Simulation summary

Compound & Symmetry & System & Theory & Remark & Result & lab value \\
\hline
YCd$_4$O(BO$_3$)$_3$ & Cm & - & vdW-DF2 & - & volume 12.8 Å³ per atom & volume = 11.94 Å³/atom (293 K, diffraction) \\
Sc$_5$Ga$_3$ & P6$_3$/mcm & - & GGA-PBEsol & - & lattice constant a 8.013 Å; lattice constant c 5.858 Å & a = 8.067, c = 6.036 Å (Si3Mn5 type) \\
D019 Mn$_3$Ge & - & - & HSE06+D3 & - & volume 15.4 Å³ per atom & - \\
ScPd & Pm-3m & - & HSEsol & - & volume 17.5 Å³ per atom & volume = 17.69 Å³/atom (diffraction) \\
α-dibismuth trimolybdenum dodecaoxide & - & on the r2SCAN structure & r2SCAN with independent particles and HSE06's gap, where absorption reaches 1 per μm & - & calculated optical gap 3.71 eV & band gap = 2.88 eV \\
phenacite (beryllium orthosilicate) & - & - & vdW-DF-cx & - & elastic constant C33 371 GPa; elastic constant C44 81.9 GPa; elastic constant C66 87.1 GPa & C33 = 391 GPa (phenacite, single crystal, 298 K), C44 = 91.4 GPa (phenacite, single crystal, 298 K) \\
CaZn2 & Imma & - & PET-OMat, Reuss's bound at 300 K, on a structure that the potential relaxed and DFT didn't & - & bulk modulus 36 GPa & - \\
LiInS2 & Pna21 & - & rVV10 & - & calculated least direct gap 1.97 eV & band gap = 3.6 eV \\
C & Fd-3m & - & DFT-LDA & of the electrons alone, at long wavelengths & refractive index 2.40; birefringence 0.000 & refractive index = 2.4173 (at 589.3 nm); C (graphite, P63/mmc): size of the birefringence = 0.5 (single crystal) \\
LaAuSb$_2$ & P4/nmm & - & HSEsol & - & formation energy -0.91 eV per atom & - \\
rocksalt europium monotelluride & - & - & PBE0 & - & calculated least direct gap 2.54 eV & - \\
barium manganese tetrafluoride & Cmc2$_1$ & - & GGA-PBEsol & - & formation energy -3.06 eV per atom & - \\
Cs$_2$Ag$_2$TiS$_4$ & P4$_2$/mcm & on the r2SCAN+rVV10 structure & G0W0@r2SCAN & - & calculated band gap 2.91 eV & band gap = 2.44 eV (optical absorption) \\
Co$_3$CeB$_2$ & P6/mmm & - & r²SCAN & - & volume 11.0 Å³ per atom & volume = 11.23 Å³/atom (diffraction) \\
calcite-type zinc(II) carbonate & - & on the r2SCAN structure & RPA & Reuss's bound; only a stand-in for this quantity & bulk modulus 129 GPa & bulk modulus = 124 GPa \\
1T-titanium(IV) telluride & - & - & PBE+D3 & - & formation energy -0.70 eV per atom & formation enthalpy = -50.9 kcal/mol \\